{"formula": "cubic KRbNaBiF₆", "sg": "F4̄3m", "xc": "r2SCAN+D3(BJ)", "directionally averaged hole effective mass (harmonic mean) [m₀]": 5.446}
{"formula": "rhombohedral CaTiO₃ (calcium titanium trioxide)", "sg": "R3c", "xc": "evGW@r2SCAN", "theoretical band gap E_g [eV]": 5.52, "experimental value": "CaTiO3 (Pnma): band gap 3.4 eV (n-type)"}
{"formula": "double perovskite Ba₂ScNbO₆", "xc": "rev-vdW-DF2", "remark": "doubtful: it includes the strain energy of another functional's geometry", "formation energy [eV/atom]": -3.40}
{"formula": "Pt2PdSn", "sg": "P4/mmm", "xc": "r2SCAN+SOC", "cell volume per atom [Å^3/atom]": 16.2}
{"formula": "tetragonal Cu₂InAuSn₂", "sg": "P4̄m2", "xc": "HISS", "N(E) within ~0.2 eV of E_F [states/eV per atom]": 0.292}
{"formula": "L12 Fe₃Ge", "case": "-1.6% biaxial strain in the (001) plane", "xc": "LDA+SOC", "N(E) within ~0.2 eV of E_F [states/eV per atom]": 0.948, "maximum spin magnetic moment on a single atom [Bohr magnetons]": 2.129, "maximum absolute m_orb over all atomic sites [Bohr magnetons]": 0.073, "experimental value": "unstrained Fe3Ge (Pm-3m): ordered moment 2.2 μB (for Fe, by magnetisation measurements)"}
{"formula": "rhombohedral SrMgZn₂", "sg": "R3m", "xc": "PBEsol", "K_0 [GPa]": 35}
{"formula": "orthorhombic TaNb₃Ni₂", "sg": "Amm2", "xc": "r²SCAN", "N(E) within ~0.2 eV of E_F [states/eV per atom]": 0.795}
{"formula": "orthorhombic In₃BP₃Sb", "sg": "Amm2", "xc": "r2SCAN+D3(BJ)", "effective mass of electrons [m₀]": 0.09}
{"formula": "orthorhombic TiNiGe", "sg": "Pnma", "case": "-0.75% biaxial strain in the (001) plane", "xc": "rev-vdW-DF2", "strain-induced change in total energy [meV atom⁻¹]": 1.398, "average in-plane normal stress (+ tensile, − compressive) [GPa]": -2.063}
{"formula": "ZnAl2O4 spinel", "sg": "Fd-3m", "case": "-0.75% uniaxial strain along [110]", "xc": "r²SCAN", "cell volume per atom [Å^3/atom]": 9.4, "experimental value": "unstrained ZnAl2O4 (Fd-3m): volume 9.46 Å³/atom (diffraction)"}
{"formula": "MgZn2Se3", "sg": "P63mc", "xc": "r²SCAN", "remark": "doubtful", "lattice thermal conductivity in the c direction at 300 K [W/(m K)]": 9.302, "experimental value": "MgZn2Se3 (alloy, P63mc): thermal conductivity 2.287 W/(m K) (295 K, photopyroelectric calorimetry)"}